Computed values

Calculations on tetragonal AuPtNa₂Rb (I4mm) with DFT-r2SCAN yield a magnetic moment of 0.00 μB per atom.
When As2O3 (P21/c) is measured, the volume is 15.30 Å³/atom (diffraction). Calculations on triclinic As₂O₃ (P-1) with DFT (LDA) yield a volume of 16.0 Å³ per atom.
Calculations on Rb2Tl2Al3F13 (C2/m) with r²SCAN+rVV10 yield a shear modulus of 25 GPa and a Young's modulus of 64 GPa.
With DFT-r2SCAN, we obtain for monoclinic BiRhAs (P2₁/c) a magnetic moment of 0.00 μB per atom.
Calculations on Rb2PtTe2 (Immm) with DFT-r2SCAN yield a volume of 35.4 Å³ per atom.
Experiment gives Cs2HgI4 (P21) a volume of 50.80 Å³/atom (diffraction). With DFT-PBE, we obtain for Cs2HgI4 (P21) a volume of 54.7 Å³ per atom.
Calculations on LiCrTiO4 (Imma) with r²SCAN+U yield a volume of 10.3 Å³ per atom.
With r²SCANh, we obtain for cubic WLi₂O₄ (Fd-3m) a magnetic moment of 0.00 μB per atom.